{"compound": "AlBi2FeO6", "space_group": "No. 146", "system": "constrained to the ScBi2FeO6 lattice", "method": "DFT (PBE)", "calculated electronic band gap [eV]": 1.06}
{"compound": "Ga4PAs3", "space_group": "Pmm2", "measured": "Ga4PAs3 (alloy, F-43m): band gap = 1.72 eV (film, photoluminescence)", "method": "HSE06 hybrid DFT", "calculated electronic band gap [eV]": 1.36}
{"compound": "AsSb3Se3Te3", "space_group": "No. 160", "method": "GW (G₀W₀@PBE)", "remark": "doubtful: the step to a band edge, which was taken from another method's bands, may not hold here", "calculated electronic band gap [eV]": 0.15}
{"compound": "HfSiC2", "space_group": "No. 186", "system": "constrained to the TiSiC2 lattice", "method": "mBJ", "calculated electronic band gap [eV]": 1.48}
{"compound": "InBi", "space_group": "P63mc", "system": "on the lattice of InSb", "method": "DFT (PBE)", "calculated electronic band gap [eV]": 0.00}
{"compound": "GaAl3B2As6", "space_group": "No. 8", "system": "under biaxial strain of -1.5% in the (001) plane", "method": "rSCAN", "calculated electronic band gap [eV]": 0.62}
{"compound": "Th2N2BrCl", "space_group": "No. 11", "system": "under biaxial strain of +3% in the (001) plane", "method": "r²SCAN+rVV10", "calculated electronic band gap [eV]": 2.92}
{"compound": "LaSmCuO4", "space_group": "I4mm", "method": "DFT (PBE)", "calculated electronic band gap [eV]": 0.00}
{"compound": "Mg2LaTaO6", "space_group": "No. 12", "method": "revPBE", "calculated electronic band gap [eV]": 3.27}
{"compound": "LiInTe2", "space_group": "No. 140", "measured": "LiInTe2 (tetragonal, I-42d): band gap = 1.5 eV (direct)", "method": "HSE06+D3(BJ)", "calculated electronic band gap [eV]": 1.14}
{"compound": "ZrTi2GeO8", "space_group": "No. 3", "system": "[010] axis strained uniaxially by +3%", "method": "HSE06 hybrid DFT", "calculated electronic band gap [eV]": 4.17}
{"compound": "ZnHgSSe", "space_group": "No. 160", "system": "constrained to the CdHgSSe lattice", "method": "DFT (PBE)", "calculated electronic band gap [eV]": 0.00}